Simulation summary

crystal; space group; case; method; result; measured
CaH12O6Br2; P321; -0.5% uniaxial strain along [0001]; LAK; cell volume per atom 10.5 Å^3/atom; unstrained CaH12O6Br2 (P321): volume 11.04 Å³/atom (diffraction)
thiospinel CuNi₂S₄; -; -; SevenNet-0 (machine-learned potential); bulk elastic modulus 110 GPa; -
Ta₅NbN₃; Cm; (001) biaxial strain, ε = +1%; MACE-MPA-0 (machine-learned potential); "energy difference ΔE with respect to the unstrained lattice 3.297 meV/atom; mean biaxial stress (tension positive) 3.873 GPa"; -
Sr2TiSnO6; I4/m; +2% uniaxial strain along [110]; DFT (PBE); cell volume per atom 13.1 Å^3/atom; -
YAlN2; P-4m2; -; DFT (PBEsol); Debye temperature from elastic constants 415.8 K; -
Cr2MoCN2; Amm2; at 4 GPa; DFT (PBE); calculated E_g 0.00 eV; -
SnSi₃Ge₄; Cm; (100) biaxial strain, ε = +0.75%; PET-OMat-S (machine-learned potential); cell volume per atom 24.1 Å^3/atom; -
CoPd₂NiAl₄; I4mm; -; DFT (PBEsol); "D(E) averaged from about 0.2 eV below to about 0.2 eV above E_F 0.520 states/eV per atom; near-E_F spin polarization -9.24 %; maximum atom-resolved spin moment 0.432 Bohr magnetons"; -
Sc3In2N5; R-3m; -; PET-OMat-S+D3(BJ) (machine-learned potential); min. optical phonon freq. at Γ (imag. as negative) 84.95 cm^-1; -
Cd5SeTe4; R3m; -; PET-OMAD-S (machine-learned potential); E_form -0.41 eV per atom; -
Ga2PSb; P3m1; -; DFT (PBEsol); "lattice parameter a 4.069 Å; lattice parameter c 6.740 Å; volumetric mass density 5.019 g/cm^3; mean nearest-neighbor separation 2.435 Å"; -
WSiC2; P3m1; -; PET-OMat-S (machine-learned potential); C44 42.25 GPa; -
TiV₂NbO₈; Pm; -; DFT (PBEsol); "D(E) averaged from about 0.4 eV below to about 0.4 eV above E_F 0.378 states/eV per atom; near-E_F spin polarization 76.26 %; maximum atom-resolved spin moment 1.250 Bohr magnetons"; -
InPO₄; Pnma; -; PET-OMAD-S (machine-learned potential); cell volume per atom 12.5 Å^3/atom; InPO4 (Cmcm): volume 11.75 Å³/atom (diffraction)
KO₃Br; R3m; (0001) biaxial strain, ε = -1%; PBE+D3; "hole eff. mass (directional harmonic avg.) 1.784 m₀; energy difference ΔE with respect to the unstrained lattice 0.598 meV/atom; mean biaxial stress (tension positive) -0.482 GPa"; -
MgHgSeTe; Pmm2; -; revTPSS; calculated E_g 0.60 eV; -